Calculated properties

[PBE+U] Pb2MnO4 (P-42_1c, no. 114): spin magnetic moment μ_S on the manganese atom = 2.78 μB
[DFT-LDA] Ba2BiInSe5 (Cmc2_1, no. 36): ΔH_f = -1.24 eV atom⁻¹
[vdW-DF-cx] dhcp La (P63/mmc): elastic modulus C33 = 62.2 GPa, elastic modulus C44 = 16.1 GPa, elastic modulus C66 = 17.7 GPa
[vdW-DF2] MnSiO3 clinopyroxene: G (polycrystalline average) = 36.8 GPa, isotropic Young's modulus = 93.5 GPa, ν (polycrystalline) = 0.271, elastic modulus C11 = 93.6 GPa, elastic modulus C12 = 34.1 GPa, elastic modulus C13 = 53.0 GPa
[r²SCAN-L] Na2ZnGe2Se6 (I4/mcm, no. 140): ΔH_f = -0.70 eV atom⁻¹
[r²SCAN0] InSb: characteristic Debye temperature Θ = 218 K; vs observed: Debye temperature 204 K (sphalerite, 300 K)
[PBE0] Tl3PS4 (Pnma, no. 62), on the r2SCAN+rVV10 structure: calculated band gap = 3.29 eV; vs observed: band gap 2.0 eV (from S K emission and absorption edges, error 0.2 eV, X-ray emission and absorption)
[r2SCAN meta-GGA] BiVO2(SeO3)2 (P21/c): E_coh = 4.32 eV atom⁻¹
[vdW-DF2] Na3MoO4Cl (P4/nmm): calculated band gap = 4.02 eV
[B3LYP] LaCuOSe (P4/nmm, no. 129): calculated direct gap E_g^dir = 2.87 eV; vs observed: band gap 2.8 eV (ZrCuSiAs type)
[LAK] NaCl-type YbSe: elastic modulus C33 = 136 GPa, elastic modulus C44 = 32.5 GPa, elastic modulus C66 = 32.5 GPa
[BEEF-vdW] BaMgF4 (Cmc2_1, no. 36): G (polycrystalline average) = 27.6 GPa, isotropic Young's modulus = 70.9 GPa, ν (polycrystalline) = 0.286, elastic modulus C11 = 116 GPa, elastic modulus C12 = 29.9 GPa, elastic modulus C13 = 57.4 GPa; vs observed: shear modulus 33.18 GPa (orthorhombic, 293 K, Hill average of measured single-crystal constants, ultrasonic pulse), Poisson's ratio 0.269 (orthorhombic, 293 K, Hill average of single-crystal constants, ultrasonic pulse)
[vdW-DF-cx] cubic In2O3: bulk modulus B = 157 GPa; vs observed: bulk modulus 178.9 GPa (cubic)
[r²SCAN+rVV10] 1T-SnSe2: lattice constant a = 3.825 Å, cell parameter along the c axis = 6.232 Å; vs observed: a = 3.811 Å (CdI2 type (C6))
[vdW-DF-cx] Pt: cell volume per atom = 15.1 Å³/atom; vs observed: volume 15.09 Å³/atom (diffraction)
[B3LYP] Tl2BiP2S7 (C2/c) (remark: it relaxed far from the starting structure): cell volume per atom = 30.8 Å³/atom; vs observed: volume 25.30 Å³/atom (175 K, diffraction)
[GGA-PBE] CsGdCdSe3 (Cmcm, no. 63): lattice constant a = 4.348 Å, lattice constant b = 16.348 Å, cell parameter along the c axis = 11.286 Å; vs observed: a = 4.278, b = 15.832, c = 11.155 Å (153 K, diffraction, on the paper's own axes)
[BLYP] orthorhombic ZnSb (Pbca): ΔH_f = -0.06 eV atom⁻¹; vs observed: formation enthalpy -3.6 kcal/mol, or -0.0781 eV/atom (298 K)
[GGA-PBE] MoF5 (C2/m, no. 12) (remark: it relaxed far from the starting structure): spin magnetic moment μ_S on the molybdenum atom = 0.44 μB
[HSE06 hybrid DFT] andradite (Ca3Fe2Si3O12): calculated direct gap E_g^dir = 3.99 eV
[r²SCAN+D4] MnGa4 (Im-3m, no. 229) (remark: in its own antiferromagnetic order): net spin moment = 0.00 Bohr magnetons per atom
[HSE06 hybrid DFT] Ba3GeS5 (Pnma, no. 62), on the r2SCAN+rVV10 structure: calculated direct gap E_g^dir = 3.27 eV; vs observed: band gap 3.0 eV (orthorhombic, single crystal)
[revPBE+D3] TiOBr (Pmmn, no. 59): cell volume per atom = 17.3 Å³/atom; vs observed: volume 18.77 Å³/atom (diffraction)
[PBEsol, harmonic, on the crystal relaxed again in that] 3R-CuInO2 (remark: without LO-TO splitting): highest-frequency Γ mode without LO–TO splitting = 655 cm-1; vs observed: highest zone-centre phonon 678 cm⁻¹ (3-layer polytype, powder, Raman)
[vdW-DF2] Mg7Si4O14(OH)2 (C2, no. 5): bulk modulus B = 126 GPa; vs observed: Mg1.75SiH0.5O4 (alloy, hydrous wadsleyite, Imma): bulk modulus 153 GPa (single crystal, isothermal, K' fixed at 4, high-pressure X-ray diffraction)
[HSE06 hybrid DFT] BaY2ZnO5 (Pnma): static dielectric constant = 20.3; vs observed: static permittivity 15.4 (ceramic, at 10 GHz)
[PBE+D3] wolframite-type MnMoO4 (P2/c, no. 13) (remark: D3 may have made this false): static dielectric constant = 27.4; vs observed: MnMoO4 (C2/m): static permittivity 8.5 (ceramic, microwave frequency)
[PBE0] zinc-blende GaAs (F-43m): characteristic Debye temperature Θ = 352 K; vs observed: Debye temperature 360 K (effective value at 300 K)
[revPBE] chalcopyrite ZnGeP2 (I-42d): lattice constant a = 5.539 Å, cell parameter along the c axis = 10.909 Å; vs observed: a = 5.465, c = 10.771 Å (chalcopyrite, 298 K)
[r²SCAN+rVV10] B4C (Cm, no. 8): G (polycrystalline average) = 212 GPa, isotropic Young's modulus = 494 GPa, ν (polycrystalline) = 0.168; vs observed: B4C (R-3m): shear modulus 193 GPa (polycrystal, 295 K, ultrasonic pulse-echo overlap), Poisson's ratio 0.18; B4C (phase not stated): Young's modulus 465 GPa (ceramic, hot-pressed, minor free carbon phase, pulse-echo ultrasound)
[rVV10] MnP-type PdGe (Pnma, no. 62): lattice constant a = 5.925 Å, lattice constant b = 3.612 Å, cell parameter along the c axis = 6.415 Å; vs observed: a = 5.782, b = 3.481, c = 6.259 Å (on the paper's own axes)
[OFR2] cubic Mg2Sn: G (polycrystalline average) = 35.5 GPa, isotropic Young's modulus = 87.4 GPa, ν (polycrystalline) = 0.230, elastic modulus C11 = 94.4 GPa, elastic modulus C12 = 33.6 GPa, elastic modulus C13 = 33.6 GPa; vs observed: shear modulus 34.2 GPa (single crystal, isotropic average of measured single-crystal elastic constants), C11 82.4 GPa (300 K), C12 20.8 GPa (300 K)